Calculated properties

We ran DFT (r2SCAN) on Pd₂Pt₂Cu (R3̄m) and found that its Pd 4d electron count per atom (filled states) is 9.3, its centre of gravity of the occupied Pd 4d states with respect to the Fermi energy is -2.52 eV, its Pt 5d electron count per atom (filled states) is 9.0, its centre of gravity of the occupied Pt 5d states with respect to the Fermi energy is -3.13 eV, its Cu 3d electron count per atom (filled states) is 9.7 and its centre of gravity of the occupied Cu 3d states with respect to the Fermi energy is -2.16 eV.
When Ce₂SiS₅ (P2₁/c) is calculated with DFT (r2SCAN), the mean atomic volume is 23 Å³/atom. As measured, it has a volume of 22.72 Å³/atom (diffraction).
When Tl₅I₄Cl (I4) is calculated with r²SCAN+rVV10, the distance between the nearest thallium and chlorine atoms is 3.11 Å and the distance between the nearest thallium and iodine atoms is 3.42 Å.
We ran DFT (r2SCAN) on Zr₃Pt₃Sb₄ (I4̄3d) and found that its distance between the nearest platinum and antimony atoms is 2.67 Å and its distance between the nearest zirconium and platinum atoms is 2.89 Å.